compound	symmetry	case	theory	remark	result	expt.
WVSSe$_{3}$	-	isolated sheet	r2SCAN	doubtful	work function 5.41 eV	-
IrTe2	P-3m1	-	r2SCAN+rVV10	-	density of states within about 0.2 eV of the Fermi level 0.555 states/eV per atom; mean Fermi velocity 5.881 10⁵ m/s	-
LaLuO$_{3}$	C2/m	uniaxially strained by -1% along [100]	r2SCAN	-	calculated smallest direct gap 4.461 eV	LaLuO3 (Pnma): optical gap = 5.6 eV (at an unstated temperature, on a single crystal)
defect chalcopyrite HgGa$_{2}$Se$_{4}$	-	-	PBEsol	-	lowest optical phonon at the zone centre (negative if imaginary) 49.58 cm⁻¹	-
K2PbSiTe4	C2/m	+1.5% biaxial strain in the (001) plane	PBE	-	longest distance from Te to its first shell of neighbours 2.861 Å; strain normal to the (001) plane -1.051 %	-
MnTe	Fm-3m	+0.5% (111) biaxial strain	PBEsol	not the ground state	density of states at the Fermi level 0.746 states/eV per atom; mean Fermi velocity 5.228 10⁵ m/s; spin polarisation near the Fermi level -35.23 %; largest spin moment on one atom 3.902 μB; energy relative to the unstrained cell 0.323 meV/atom; mean in-plane stress, positive in tension 0.431 GPa	unstrained MnTe (NiAs type, P63/mmc): ordered moment = 5 μB (for Mn)
cubic BaTiO$_{3}$	-	relaxed at 4 GPa from Pm-3m	PBEsol	-	lattice constant a 3.942 Å; density 6.322 g/cm³; mean distance to the nearest neighbour 2.134 Å; shortest distance from Ti to another atom 1.971 Å	BaTiO3 (Pm-3m) at ambient pressure: a = 4.082 Å (diffraction); BaTiO3 (cubic, Pm-3m) at ambient pressure: density = 6.017 g/cm³ (above 393 K)
ZnSnO$_{2}$	P4mm	-	r2SCAN	doubtful	mean electron effective mass 0.54 m_e	-
InGa$_{5}$N$_{6}$	Cm	+2% (001) biaxial strain	PBE	-	longest distance from N to its first shell of neighbours 2.166 Å; strain normal to the (001) plane -1.472 %	-
Ba$_{2}$LaCu$_{2}$VO$_{8}$	P4/mmm	-	MACE-MPA-0 (machine-learned potential)	-	elastic constant C44 42.99 GPa; Poisson's ratio (Hill average) 0.273; longitudinal speed of sound in a polycrystal 5.284 km/s; transverse speed of sound in a polycrystal 2.951 km/s; elastic Debye temperature 411.3 K	-
FeCo$_{2}$NiB$_{2}$	Cm	+2% biaxial (001) strain at constant perpendicular cell length	PBE	-	density of states within about 0.2 eV of the Fermi level 1.002 states/eV per atom; spin polarisation near the Fermi level -57.30 %; largest spin moment on one atom 2.205 μB; energy relative to the unstrained cell 9.427 meV/atom; mean in-plane stress, positive in tension 9.254 GPa	-
NaFeO$_{2}$	R-3m	uniaxially strained by -0.8% along [0001]	r2SCAN	-	net magnetic moment 1.25 μB/atom	-
Ni$_{3}$Sb	P6$_{3}$/mmc	+1% (0001) biaxial strain	PET-OMAD-S (machine-learned potential)	without LO-TO splitting	highest zone-center phonon frequency 270 cm-1	-
SnO$_{2}$	P6$_{2}$22	-	HSE06@PBE	-	calculated smallest direct gap 3.759 eV	SnO2 (rutile, P42/mnm): band gap = 3.8 eV (powder, UV-vis-NIR diffuse reflectance)
ScAlO$_{3}$	Cm	uniaxially strained by -0.8% along [100]	r2SCAN	doubtful	mean electron effective mass 1.67 m_e	-
ordered Ga$_{0.75}$Al$_{0.25}$As	Amm2	+4.5% shear, axes [100] and [010]	MACE-MPA-0 (machine-learned potential)	-	energy relative to the unstrained cell 3.033 meV/atom; shear stress 0.907 GPa	-